Simulation summary

1. rhombohedral Ca2Zn3Se2Te3 (R3m): r²SCAN formation enthalpy -1.05 eV/atom
2. monoclinic Si3Ge3N8 (Pm), +1.2% (001) biaxial strain: GGA-PBE mean atomic volume 11.8 Å³/atom
3. tetragonal SnSiO4 (P-421m), +1.5% (001) biaxial strain: GGA-PBE average electron effective mass 0.26 m0
4. c-BN, +3% [111] uniaxial strain: r²SCAN elastic strain energy 15.18 meV per atom, longitudinal stress in uniaxial tension (+) or compression (−) 27.06 GPa
5. monoclinic Co2PAs2Cl (P21): GGA-PBEsol (remark: doubtful: the average over energy may be far from the value at the Fermi level itself, and can even change the other way) average DOS within approximately ±0.4 eV of the Fermi level 0.354 states/eV per atom
6. monoclinic HfZrGe4Si2O16 (C2/m), -0.75% (001) biaxial strain: HSE06@PBE calculated band-gap energy 3.72 eV
7. rhombohedral TiCrS3 (R3c): GGA-PBE average DOS within approximately ±0.2 eV of the Fermi level 0.423 states/eV per atom, spin polarization P close to the Fermi level -75.25 %, highest spin moment of any atom 2.199 μ_B
8. tetragonal Ge3Si (P-4m2), +3% shear, axes [100] and [001]: Tersoff (force field) elastic strain energy 4.187 meV per atom, shear component of the stress tensor 2.037 GPa
9. SiP2O7 (P63/m), +2% biaxial strain in the (0001) plane: GGA-PBEsol mean atomic volume 12.1 Å³/atom [expt.: unstrained SiP2O7 (P21/c): volume = 10.88 Å³/atom (diffraction)]
10. tetragonal Pb2SeTe (P4/mmm): r²SCAN formation enthalpy -0.56 eV/atom
11. ScAgTi2O6 (I-42m): GGA-PBE calculated band-gap energy 1.52 eV
12. trigonal Pb2SnNb3O9 (P-3m1), +2% [11-20] uniaxial strain: GGA-PBEsol mean atomic volume 13.2 Å³/atom